First-principles data

PtNiSi2 (space group Pm)
functional: GGA-PBEsol
volume per atom: 12.9 A^3/atom

TaNbVSi6 (space group P2)
functional: GGA-PBE
volume per atom: 14.1 A^3/atom

AgIn (space group P-3m1), biaxial ε∥ = +3%, (0001) plane
functional: AM05
volume per atom: 21.1 A^3/atom

GaAlP2 (space group P3m1), +1% uniaxial strain along [0001]
functional: CHGNet 0.3.0+D3(BJ) (machine-learned potential)
volume per atom: 20.2 A^3/atom

Pt2NiCuAl12 (space group P3m1), at a pressure of 20 GPa
functional: r²SCAN
volume per atom: 13.5 A^3/atom

TiSF2 (space group P4/mmm)
functional: r²SCAN+SOC
volume per atom: 17.5 A^3/atom

PdCrO2 (space group C2/m)
functional: r²SCAN
volume per atom: 11.2 A^3/atom

Na4TiP2O9 (space group Cmme), +2% strain applied along the [001] axis
functional: GGA-PBEsol
volume per atom: 13.1 A^3/atom

ordered Hf0.5Zr0.5NiSn (space group R3m)
functional: SCAN
volume per atom: 18.6 A^3/atom

ordered Na0.5Li0.5FeF3 (space group Amm2), +0.5% strain applied along the [100] axis
functional: GGA-PBEsol
volume per atom: 10.7 A^3/atom

CrSb2 (space group Pnnm)
functional: LDA
volume per atom: 21.1 A^3/atom
experimental value: volume 22.59 Å³/atom (diffraction)

ordered Ga0.5Al0.5N (space group Cm)
functional: GGA-PBE
volume per atom: 11.2 A^3/atom

ZnTe, biaxial ε∥ = -1%, (110) plane
functional: PBEsol+D3(BJ)
volume per atom: 26.4 A^3/atom
experimental value: unstrained ZnTe (F-43m): volume 28.08 Å³/atom (diffraction)

Sn4AsF4Cl (space group Cm), at a pressure of 1.5 GPa
functional: LDA
volume per atom: 18.5 A^3/atom

BaAg2Ga (space group R-3m), biaxial ε∥ = +0.5%, (0001) plane
functional: PET-MAD-S 1.6 (machine-learned potential)
volume per atom: 26.5 A^3/atom

TaWC2 (space group P4/mmm), biaxial ε∥ = +3.6%, (100) plane
functional: r²SCAN
volume per atom: 11.3 A^3/atom